Calculated properties

When a nanosheet of berndtite (tin(IV) sulfide) (P-3m1) (layer count 2) is calculated with PBEsol+D3(BJ), the energy of cleavage is 0.5 J/m^2.

We ran PBE on fcc palladium and found that its DOS near EF (about ±0.2 eV) is 2.177 states/eV per atom and its ⟨vF⟩ is 2.760 10⁵ m/s.

When BiSbSe2Te (R3m) is calculated with r2SCAN+D3(BJ), the hole effective mass mh* harmonically averaged over directions is 0.128 m_e.

When a sheet of YCI is calculated with PBEsol, the DOS near EF (about ±0.4 eV) is 0.257 states/eV per atom.

We ran PBEsol on Zr6CO (P312) and found that its DOS near EF (about ±0.4 eV) is 0.787 states/eV per atom and its mixing energy relative to Zr3O and Zr3C in the P6322 structure is -26.91 meV per atom.

When S-site As (site 1 of 3) in Sn2PtS6 (P-3m1) (substituted fraction x = 1/24) is calculated with LDA (remark: doubtful: it includes the strain energy of another functional's geometry), the energy of substitution is 0.9 eV.

When β-gallium(III) oxide is calculated with PBE, the mean atomic volume is 11 Å3/atom. In experiments on it, the volume is 10.44 Å³/atom (273 K, diffraction).

When a nanosheet of bismuth telluride iodide (BiTeI) (P3m1) (layer count 2) is calculated with HSE06@PBE (remark: doubtful), the VBM depth below vacuum is 6.2 eV.